Q: What does r²SCAN give for Cu₂SrO₄ [Pmna, No. 53] (fixed CaCu₂O₄ cell)?
A: The computed band gap is 1.01 eV.

Task: estimate the r²SCAN result for ZnAc2O4 [I4/mmm].
Answer: lowest optical phonon at the zone centre (negative if imaginary) 57.15 cm⁻¹

Task: estimate the rMS-RPBEl result for 2H-MoTe₂ [P6₃/mmc, No. 194] (uniaxially strained by +1% along [112̄0]).
Answer: computed band gap 0.85 eV
When unstrained MoTe2 (2H, P63/mmc) is measured, the band gap is 1.0 eV.

Q: What does rev-vdW-DF2 give for Sn₂Au₂CuAg₃ [Amm2, No. 38]?
A: The computed band gap is 0.00 eV.

Q: What does MACE-MPA-0 (machine-learned potential) give for Ti₄BO [P2/m, No. 10] (remark: without LO-TO splitting)?
A: The highest zone-center phonon is 489 cm-1.

Q: What does PBEsol give for Mg₃BaTe₄ [Pm3̄m, No. 221]?
A: The formation energy is -0.84 eV/atom.

Task: estimate the HISS result for InNi₃ [P6₃/mmc, No. 194] (ε_biax = +4.5% in the (112̄0) plane) (remark: doubtful: the cell isn't fully relaxed).
Answer: magnetic moment 0.46 μB/atom

Q: What does PBEsol+D3+SOC give for Al₂In₂SbAs₃ [P4̄m2, No. 115] (uniaxially strained by -0.75% along [001]) (remark: doubtful: the gap is so narrow that the bands may be crossed or inverted)?
A: The computed smallest direct gap is 0.101 eV.

Task: estimate the SevenNet-l3i5 (machine-learned potential) result for SnVO₂ [R3̄m, No. 166].
Answer: elastic constant C44 24.74 GPa and Poisson's ratio (Hill average) 0.394

Q: What does PET-OMAD-S (machine-learned potential) give for ordered Zn₀.₂₅Cd₀.₇₅Te [I4̄2m, No. 121]?
A: The formation energy is -0.38 eV/atom.

Task: estimate the HSE06+BSE result for Na2Li2HfO4 [C2/m].
Answer: binding energy of the lowest direct exciton 0.627 eV, energy of the lowest bright exciton 4.294 eV and refractive index at 589 nm with excitons 1.885

Q: What does HSE03 give for Sr2PtAgN [P4/mmm] (remark: without LO-TO splitting)?
A: The highest zone-center phonon is 749 cm-1.

Q: What does optB88-vdW give for NiCuSrP₂ [I4̄m2, No. 119]?
A: The formation energy is -0.70 eV/atom.

Task: estimate the r²SCAN result for CaSrBa₂S₄ [Cmmm, No. 65].
Answer: static dielectric constant 17.1

Q: What does PET-MAD-S 1.6 (machine-learned potential) give for Zn8S5Te3 [P3m1] (remark: without LO-TO splitting)?
A: The highest zone-center phonon is 333 cm-1.

Task: estimate the PBEsol result for CaSr₂BaS₄ [Cmmm, No. 65].
Answer: longitudinal speed of sound in a polycrystal 5.082 km/s, transverse speed of sound in a polycrystal 2.958 km/s and elastic Debye temperature 326.9 K